* Co₄WTa [F4̄3m], (001)-layered antiferromagnetic order: GGA-PBE (remark: doubtful) magnetic moment 0.00 Bohr magnetons per atom
* NiPtGe₂ [Pmc2₁], uniaxial strain ∥ [001]: -2%: GGA-PBE density of states N(E) averaged over approximately E_F ± 0.2 eV 0.317 states/eV per atom, E_strained − E_unstrained 2.723 meV atom⁻¹, applied uniaxial stress (σ > 0 for tension) -2.849 GPa
* CdSnSi2O7 [C2], -0.75% biaxial strain in the (001) plane: PBE0@PBE theoretical lowest direct band-gap energy E_dir 5.384 eV
* Mg₂SSe [P3m1], pressure: 2 GPa: PET-OMat-S (machine-learned potential) atomic volume 24.0 Å³ per atom
* chromous fluoride [P2₁/c]: HSEsol maximum local spin moment 3.777 μ_B [observed: ordered moment = 3.96 μB (distorted rutile, for Cr)]
* Mo4SeTe7 [P3m1]: DFT-LDA (remark: doubtful) effective mass of electrons 0.80 m_0
* Co2PtNi5 [P4/mmm]: PET-OMat-S (machine-learned potential) atomic volume 11.5 Å³ per atom
* quartz-type germanium(IV) oxide: DFT-LDA formation energy -1.86 eV per atom [observed: formation enthalpy = -132.6 kcal/mol (hexagonal)]
* Al₃Ta₂ [P4/m]: GGA-PBEsol density of states N(E) averaged over approximately E_F ± 0.2 eV 0.448 states/eV per atom, modulus of rigidity (Hill average) 83.16 GPa, Hill-averaged Young's modulus 211.3 GPa, elastic stiffness c11 260.0 GPa, elastic stiffness c12 94.72 GPa, elastic stiffness c13 117.7 GPa
* Pt₅La [P6/mmm], +3.6% shear, axes [11̄00] and [112̄0]: r²SCAN average nearest-neighbour interatomic distance 2.752 Å, shortest center-to-vertex distance in the Pt coordination polyhedron 2.669 Å, longest center-to-vertex distance in the Pt coordination polyhedron 2.753 Å
* Pb₂LiRbCl₆ [P4/mmm], pressure: 3 GPa: GGA-PBE atomic volume 32.6 Å³ per atom
* Pb₂SeTe [P4̄m2]: PET-OMat-S (machine-learned potential) atomic volume 44.9 Å³ per atom
* CuZr [Pm-3m]: EAM (force field) bulk modulus B 110 GPa [observed: CuZr (amorphous): bulk modulus = 121.5 GPa (ultrasonic velocity)]
* GaNiCo₂N [P4/mmm]: r²SCAN magnetic moment 0.41 Bohr magnetons per atom
* InGaScAs3 [P3m1]: SevenNet-0 (machine-learned potential) atomic volume 27.4 Å³ per atom
* Pt2NiCu3 [Cm], -3% biaxial strain in the (001) plane: GGA-PBEsol a-axis lattice constant 12.87 Å, lattice constant b 2.587 Å, length of lattice vector c 4.500 Å, crystal density 14.65 g/cm3, average nearest-neighbour interatomic distance 2.470 Å, shortest center-to-vertex distance in the Ni coordination polyhedron 2.440 Å
* K2NiF4-type Ba2RuO4 [I4/mmm]: SevenNet-0 (machine-learned potential) atomic volume 15.9 Å³ per atom
* AlGaY₆N₈ [C2/m]: r²SCAN harmonic mean of the directional hole effective masses 0.476 m_0
* AsNbO₄ [Pna2₁]: GGA-PBEsol (remark: doubtful) effective mass of electrons 2.78 m_0
* Zn₂Mg₂S₂SeTe [P1], biaxially strained by -3% in the (001) plane: PET-OMat-S (machine-learned potential) atomic volume 24.1 Å³ per atom
* Al3GaN4 [P3m1]: GGA-PBE harmonic mean of the directional hole effective masses 0.779 m_0
* Pb2ZrTiO6 [P4mm]: MACE-MPA-0 (machine-learned potential) structural energy difference relative to the I4mm form -11.87 meV atom⁻¹
* Sn2S2SeTe [P3m1]: PBE+D3 bulk modulus B 29 GPa
* w-boron nitride, biaxially strained by +2% in the (0001) plane: GGA-PBE theoretical lowest direct band-gap energy E_dir 7.977 eV [observed: BN (hexagonal (layered), P63/mmc): smallest direct gap = 6.42 eV (film, 300 K, photocurrent excitation spectroscopy)]
* Sn₂Ag₃Au₃ [Pmm2]: GGA-PBE (remark: doubtful: it includes the strain energy of another functional's geometry) formation energy 0.06 eV per atom
* AuAgTe [Cmcm], uniaxial strain ∥ [001]: -1.5%: PET-OMat-S+D3(BJ) (machine-learned potential) (remark: doubtful: it relaxed to a cell whose proportions differ from the given one's by over 8%) atomic volume 23.7 Å³ per atom
* AlGa₂Sb₃ [P6₃mc]: PBE+D4 atomic volume 29.1 Å³ per atom
* BiHgCa [P6̄2m]: MACE-MPA-0 (machine-learned potential) elastic stiffness c11 33.22 GPa, elastic stiffness c12 38.73 GPa, elastic stiffness c13 21.24 GPa, elastic stiffness c33 42.10 GPa, elastic stiffness c44 -1.41 GPa
* GeSnO4 [P-4m2]: GW (G0W0 from PBE) theoretical lowest direct band-gap energy E_dir 1.371 eV
* SnZn₄SiO₈ [I4̄], biaxially strained by -0.5% in the (110) plane: GGA-PBEsol (remark: without LO-TO splitting) maximum zone-center phonon frequency (no LO-TO splitting) 851 cm^-1
* SnSi₃C₂Ge₂ [P3m1], biaxially strained by -1% in the (0001) plane: DFT-LDA lattice strain Δd/d_0 of the (0001) planes 0.407 %
* PbSbO₃ [Pm3̄m]: SevenNet-l3i5 (machine-learned potential) atomic volume 14.9 Å³ per atom